First-principles data

Crystal	Space group	experiment	Functional	Cell volume per atom [Å3/atom]
Ti$_{2}$ZnAl	No. 123	-	PBEsol	15.2
KAg$_{2}$P	No. 139	-	r2SCAN+rVV10	26.3
Ba2OTe	P4/nmm	volume 31.49 Å³/atom (200 K, diffraction)	r2SCAN	32.4
SrY4As4	I4/mmm	-	r2SCAN+rVV10	27.7
LaIrCd$_{2}$	No. 63	-	PBEsol	22.1
sodium magnesium orthophosphate (NaMgPO$_{4}$)	No. 7	NaMgPO4 (P212121): volume 10.93 Å³/atom (diffraction)	r2SCAN+rVV10	13.9
Li4ZnP2	R3m	-	r2SCAN	14.1
NaAgSe	No. 29	-	r2SCAN	24.2
Au$_{3}$Cd	No. 194	Au3Cd (P4/mmm): volume 17.46 Å³/atom (diffraction)	PBEsol	17.5
K9Ca3Rh4Si4	P4/nmm	-	r2SCAN	46.5
LaAuO$_{2}$	No. 166	-	r2SCAN	19.5
Be4BC	P4/mmm	-	r2SCAN	7.3